DFT results

Calculations on K2TeBr6 (space group Fm-3m) (at 2 GPa) with LDA yield a volume per atom of 28.5 A^3/atom. When K2TeBr6 (Fm-3m) at ambient pressure is measured, the volume is 34.47 Å³/atom (diffraction).
With GGA-PBEsol, we obtain for SnIn (space group C2/m) (on the lattice of AgIn) (remark: doubtful) an avg. Fermi velocity v_F of 14.65 10⁵ m/s.
Calculations on rhombohedral Zn₂PbGeO₆ (space group R3) with GGA-PBE yield a C33 of 213.7 GPa, a C44 of 54.04 GPa, a Poisson's ratio ν_H in the Hill approximation of 0.313, a longitudinal sound velocity v_l (polycrystalline) of 5.631 km s⁻¹, a transverse wave speed c_T in a polycrystalline solid of 2.939 km s⁻¹ and a Θ_D (elastic) of 433.6 K.
With GGA-PBE, we obtain for monoclinic Ba₃Pb₃Ta₄S₁₆ (space group C2/m) a theoretical lowest direct bandgap of 1.883 eV.
With LAK, we obtain for MnZnTe2 (space group R3m) (remark: not the ground state) a maximum spin magnetic moment on a single atom of 4.386 μ_B.
With GGA-PBEsol, we obtain for Bi2O3 (space group R-3c) (on the lattice of Cr2O3) an electronic DOS in a window of about ±0.2 eV centered on the Fermi energy of 0.090 states/eV per atom.
Calculations on 3R-GaSe (biaxially strained by +3% in the (0001) plane, cell otherwise fixed) with PET-MAD-S 1.6+D3(BJ) (machine-learned potential) yield a lowest Γ-point phonon frequency excluding acoustic modes (imaginary reported as negative) of 56.09 cm-1.
Calculations on cubic Ba₄Bi₃ (space group I-43d) (+1.5% (111) biaxial strain) with r²SCAN yield a lattice parameter a of 10.73 angstrom, a density of 6.335 g/cc, a mean distance to the closest neighbouring atom of 3.571 angstrom, a minimum first-shell coordination distance d_min of Ba of 3.568 angstrom, a d_max from Ba to its first coordination shell of 4.125 angstrom and a strain perpendicular to the (111) plane of -1.422 %. Experiment gives unstrained Ba4Bi3 (I-43d) a = 10.55 Å (diffraction).
Calculations on monoclinic YSc₄AlN₆ (space group Pm) with GGA-PBE yield a theoretical band-gap energy of 0.18 eV.
With GGA-PBEsol, we obtain for tetragonal TiMoN (space group I-4m2) a volume per atom of 11.7 A^3/atom.
Calculations on hexagonal Li3P (space group P63/mmc) (+3% biaxial strain in the (0001) plane, other dimensions held) with r²SCAN yield an E(ε) − E(0) of 9.466 meV/atom and an average in-plane stress (σ_xx + σ_yy)/2 (tensile > 0) of 3.219 GPa.
Calculations on trigonal In₂BP₂As (space group P3m1) with r²SCAN yield an electronic DOS in a window of about ±0.2 eV centered on the Fermi energy of 0.047 states/eV per atom, a G_H of 20.15 GPa, a Young's modulus E in the Hill approximation of 55.38 GPa, a C11 of 84.17 GPa, a C12 of 70.25 GPa and a C13 of 45.65 GPa.
Calculations on C40 WSi₂ with LDA yield a lowest Γ-point phonon frequency excluding acoustic modes (imaginary reported as negative) of 157.4 cm-1.
Calculations on monoclinic ordered PtSSe₀.₅Te₀.₅ (space group C2/m) (-0.5% axial strain in the [010] direction) with r2SCAN+D3(BJ) (remark: doubtful: the gap is so narrow that the bands may be crossed or inverted) yield a theoretical lowest direct bandgap of 0.173 eV.
With PET-OMat-S (machine-learned potential), we obtain for tetragonal InAlPBr (space group P4mm) (remark: doubtful: it includes the strain energy of another functional's geometry) a formation energy from the elements of -0.23 eV atom⁻¹.
With GGA-PBE, we obtain for tetragonal Sc₂InN₃ (space group I4/mmm) a lattice parameter a of 3.236 angstrom, a lattice parameter c of 13.83 angstrom, a density of 5.657 g/cc and a mean distance to the closest neighbouring atom of 2.238 angstrom.
Calculations on MgMnZnN3 (space group Cc) (spins alternating (001) planes) with GGA-PBE yield a volume per atom of 11.7 A^3/atom.
Calculations on rhombohedral Mg₂SbBr (space group R3m) with r2SCAN+rVV10 yield a volume per atom of 32.1 A^3/atom.
With GGA-PBE, we obtain for orthorhombic ordered Sc₀.₆Al₀.₂Ga₀.₂N (space group Imm2) (biaxially strained by +2.25% in the (010) plane, cell otherwise fixed) an E(ε) − E(0) of 15.65 meV/atom and an average in-plane stress (σ_xx + σ_yy)/2 (tensile > 0) of 9.872 GPa.
Calculations on trigonal YbMg₂SbBi (space group P3m1) (-0.75% axial strain in the [0001] direction) with SCAN (remark: 4f levels left out) yield an orientationally averaged effective hole mass (harmonic average) of 0.193 m₀, an E(ε) − E(0) of 0.271 meV/atom and an applied uniaxial stress (σ > 0 for tension) of -0.475 GPa.
Calculations on bulk Janus 3R-MoSSe (+3% axial strain in the [11-20] direction) with SevenNet-l3i5+D3(BJ) (machine-learned potential) yield an E(ε) − E(0) of 6.206 meV/atom and an applied uniaxial stress (σ > 0 for tension) of 3.562 GPa.
Calculations on Nb2CP (space group P63/mmc) with GGA-PBEsol yield a formation energy from the elements of -0.90 eV atom⁻¹.
Calculations on a 2D sheet of GeCrTe₃ (in-plane strain: +2.4%, biaxial) with LDA yield an IP of 5.47 eV.
With GGA-PBE, we obtain for trigonal SrZn₂Si₂ (space group P-3m1) a volume per atom of 22.3 A^3/atom.